{"formula": "trigonal B8 Zr1", "sg": "P-3m1, No. 164", "xc": "r2SCAN", "theoretical band gap [eV]": 0.00}
{"formula": "monoclinic Bi1 K1 O6 Os1 Sc1", "sg": "P2_1, No. 4", "xc": "HSE06", "theoretical band gap [eV]": 1.90}
{"formula": "K3NaBi2", "sg": "P-3m1", "xc": "optB86b-vdW", "theoretical band gap [eV]": 0.00}
{"formula": "Ca3AgRuO6", "sg": "R-3c", "xc": "HSE06", "theoretical band gap [eV]": 2.29}
{"formula": "orthorhombic Al5 Fe2 Ga3", "sg": "Cmcm, No. 63", "xc": "r2SCAN", "theoretical band gap [eV]": 0.00}
{"formula": "monoclinic Au1 Hf2 O5", "sg": "P2_1/c, No. 14", "xc": "r2SCAN+U", "theoretical band gap [eV]": 1.39}
{"formula": "orthorhombic Al2 F10 N1 O2 Rb3", "sg": "Pmm2, No. 25", "xc": "r2SCAN", "theoretical band gap [eV]": 2.08}
{"formula": "cubic Bi1 Cs3 Te3", "sg": "P2_13, No. 198", "xc": "r2SCAN+rVV10", "theoretical band gap [eV]": 1.77}
{"formula": "trigonal In1 S1 Si1", "sg": "P-3m1, No. 164", "xc": "r2SCAN+rVV10", "theoretical band gap [eV]": 1.27}
{"formula": "orthorhombic F3 Sb1", "sg": "Ama2, No. 40", "xc": "HSE06", "theoretical band gap [eV]": 5.80, "experimental value": "optical gap 4.3 eV (UV-vis-NIR absorption edge)"}
{"formula": "LuRhO3", "sg": "Pnma", "xc": "r2SCAN", "theoretical band gap [eV]": 1.34, "experimental value": "band gap 2.2 eV"}
{"formula": "tetragonal Br4 F1 Fe1 Sc4", "sg": "P4_2/nnm, No. 134", "xc": "r2SCAN+U", "theoretical band gap [eV]": 0.34}
{"formula": "trigonal Ge1 S1 Se2", "sg": "P3_221, No. 154", "xc": "HSE06", "theoretical band gap [eV]": 2.56}
{"formula": "rhombohedral Cr1 O2 Pt1", "sg": "R-3m, No. 166", "xc": "r2SCAN+U", "theoretical band gap [eV]": 0.00}
{"formula": "tetragonal As1 Li1 Mn1", "sg": "P4/nmm, No. 129", "xc": "HSE06", "theoretical band gap [eV]": 1.41}
{"formula": "rhombohedral F6 Mg1 Si1", "sg": "R-3, No. 148", "xc": "r2SCAN", "theoretical band gap [eV]": 8.96}